DFT (PBE) gives a Pt_Cu center in tetragonal NiCuAl2 in P4/mmm (12.5% Pt) a lattice constant a of 2.932 angstrom, a cell parameter along the c axis of 5.953 angstrom, an average distance from the dopant site to its 8 nearest neighbors of 2.611 angstrom and a change in average atomic volume of 0.870 %.
PET-MAD-S 1.6 (machine-learned potential) gives a cubic SrB6(110) slab in Pm-3m (14.8 Å film) a surface formation energy of 3.3 J m⁻².
PBE+D3 predicts that a C_N center (site 4 of 4) in rhombohedral GeSi2N4 in R3m (1 in 16) has a theoretical largest Eg near the Fermi energy of 1.704 eV and a theoretical energy gap between occupied and unoccupied states of 0.000 eV.
r2SCAN meta-GGA predicts that HfMoCN in P3m1 has a density of states within about 0.2 eV of the Fermi energy of 0.366 states/eV per atom and a mean magnitude of the group velocity on the Fermi surface of 3.543 10⁵ m/s.
PBE+D3(BJ) predicts that monoclinic ordered W0.5Mo0.5S1.5Se0.5 in Cm (remark: doubtful) has a conduction-band effective mass of 0.60 mₑ.
DFT (PBEsol) gives a neutral v_Co center in alpha′-CoFe (32-atom cell, Co-rich) an E_f of 1.6 eV.
r2SCAN meta-GGA gives an As_S center in orthorhombic ordered Cd0.5Mg0.5S0.5Se0.5 in Pmm2 (1 in 8) a substitution energy of 2.9 eV.
PET-OMat-S (machine-learned potential) gives a neutral N_i center in tetragonal Ti2AlCu in P4/mmm (32-atom cell, from the pure elements) an E_f of -2.4 eV.
PBE+D3(BJ) gives a sheet of ScSbSTe2 in Cm (1 layer) a conduction-band effective mass of 0.30 mₑ.
HSE06 hybrid DFT predicts that cubic Al4AsN3 in Pm-3m has a theoretical VBM–CBM gap of 1.5 eV.
optB88-vdW gives a nanosheet of rhombohedral GeSb2Te4 in R3m (1 layer) (remark: doubtful) an electron affinity of 4.4 eV.
DFT-LDA gives a beta-Si3N4(0001) slab (5.9 Å film) a theoretical lowest direct bandgap of 2.501 eV. Experimentally, bulk Si3N4 (cubic spinel, Fd-3m) has a band gap of 4.8 eV (powder, soft X-ray absorption and emission spectroscopy).
DFT-LDA predicts that a Ba_Cs center in cubic ordered Cs0.25Rb0.75H in Pm-3m (1 in 4) (remark: doubtful: it includes the strain energy of another functional's geometry) has a substitution energy of -0.3 eV.
DFT (PBEsol) gives a Ga_Sn center in orthorhombic HfSnS4 in Imma (1 in 4) a substitution energy of 0.6 eV.
DFT-LDA predicts that a nanosheet of α-GeSe in Pnma (2 layers) has an electron affinity of 3.8 eV. When GeSe (Pnma) is measured, the electron affinity is 4.27 eV (ionisation energy less the band gap).
r2SCAN+rVV10 predicts that geversite (PtSb2) has a density of states within about 0.4 eV of the Fermi energy of 0.139 states/eV per atom.